* cubic Cs2NaFeCl6: PBEsol, harmonic, on the crystal relaxed again in that (remark: without LO-TO splitting) highest zone-center phonon frequency 285 cm-1; vs lab value: highest zone-centre phonon 299.7 cm⁻¹ (single crystal, 110 K, polarised Raman scattering)
* half-Heusler MnIrSn: r2SCANh lattice constant a 6.147 Å; vs lab value: a = 6.182 Å (diffraction)
* Zn4Si2O7(OH)2·H2O (Imm2, no. 44): HSE06+D3 lattice constant a 8.392 Å, lattice constant b 10.701 Å, lattice constant c 5.072 Å; vs lab value: a = 8.388, b = 10.718, c = 5.131 Å (diffraction, on the paper's own axes)
* LiGaS2 (Pna21, no. 33): r2SCAN0 calculated least direct gap 5.35 eV; vs lab value: band gap 4.15 eV (orthorhombic Pna21, single crystal, optical absorption)
* L12-ordered CoPt3: revTPSS lattice constant a 3.840 Å; vs lab value: a = 3.831 Å (Cu3Au (L1_2) type, ordered at 700 C)
* Y3Ga5O12 (Ia-3d, no. 230): BEEF-vdW formation energy -2.55 eV/atom
* AlV4S8 (F-43m): MS2 formation energy -1.16 eV/atom
* PbVO2(SeO3)F (Pbca, no. 61), at the r2SCAN geometry: r2SCAN0 calculated band gap 4.97 eV; vs lab value: PbVO2(SeO3)F (orthorhombic): band gap 2.69 eV